Computed values

rSCAN predicts that ZnIrCrTi in No. 216 ([001] axis strained uniaxially by -3%) has a density of states N(E) averaged over approximately EF ± 0.2 eV of 0.103 states/eV per atom, a spin polarization near the Fermi level of 54.81 % and a largest atomic spin magnetic moment of 2.940 Bohr magnetons. As measured, Sc2S3 (Fddd) at ambient pressure has a band gap of 2.78 eV. GGA-PBEsol predicts that Sc2S3 in No. 70 (pressurized to 1.5 GPa) has a calculated band gap of 0.7 eV. r2SCAN meta-GGA predicts that Mn3BaO4 in No. 65 has an atomic volume of 15 Å^3/atom. LAK predicts that VZr4N5 in No. 166 has a density of states N(E) averaged over approximately EF ± 0.2 eV of 0.447 states/eV per atom. r2SCAN meta-GGA gives Al3Fe2 in No. 164 (remark: not the ground state; doubtful) a bulk elastic modulus of 113 GPa. HSE06 hybrid DFT gives KSbSeTe in No. 160 a calculated band gap of 1.3 eV. r2SCAN meta-GGA gives MoNbSiC3 in No. 156 a ΔHf of 0.1 eV per atom. GGA-PBEsol gives PbAuAs in No. 198 a density of states N(E) averaged over approximately EF ± 0.4 eV of 0.467 states/eV per atom, a G_VRH of 13.61 GPa, a modulus of elasticity (Hill average) of 38.57 GPa, a stiffness matrix element C11 of 110.2 GPa, a stiffness matrix element C12 of 60.51 GPa and a stiffness matrix element C44 of 8.89 GPa. GGA-PBEsol predicts that Fe5Co in No. 38 ([100] axis strained uniaxially by +2.4%) (remark: doubtful) has a net magnetization of 0.1 Bohr magnetons per atom. rVV10 gives VTa2ZrS8 in No. 10 a density of states N(E) averaged over approximately EF ± 0.4 eV of 0.465 states/eV per atom, a spin polarization near the Fermi level of 34.53 % and a largest atomic spin magnetic moment of 1.478 Bohr magnetons. In the lab, unstrained Bi4CsTe6 (C2/m) shows a volume of 36.49 Å³/atom (293 K, diffraction). r2SCAN meta-GGA gives Bi4CsTe6 in No. 12 (under biaxial strain of -1% in the (100) plane) an atomic volume of 38 Å^3/atom. GGA-PBEsol gives Sn3Au2Ag7 in No. 156 (lattice parameters set to Ag7Cu2Sn3 values) a mean nearest-neighbour distance of 2.834 angstrom and an average distance from the Au site to its first coordination shell of 2.900 angstrom. PET-OMat-S (machine-learned potential) predicts that Co5Y2P2 in No. 123 has a ΔHf of -0.6 eV per atom. HSE06 hybrid DFT gives CuRb4CsSb2 in No. 166 a calculated Eg^dir of 1.633 eV. GGA-PBEsol gives Y2HoO4I in No. 123 (lattice parameters set to HoBi2O4I values) a largest atomic spin magnetic moment of 3.830 Bohr magnetons. HSE06 hybrid DFT predicts that Al4In3P4As3 in No. 160 (pressurized to 4.5 GPa) has an atomic volume of 22 Å^3/atom.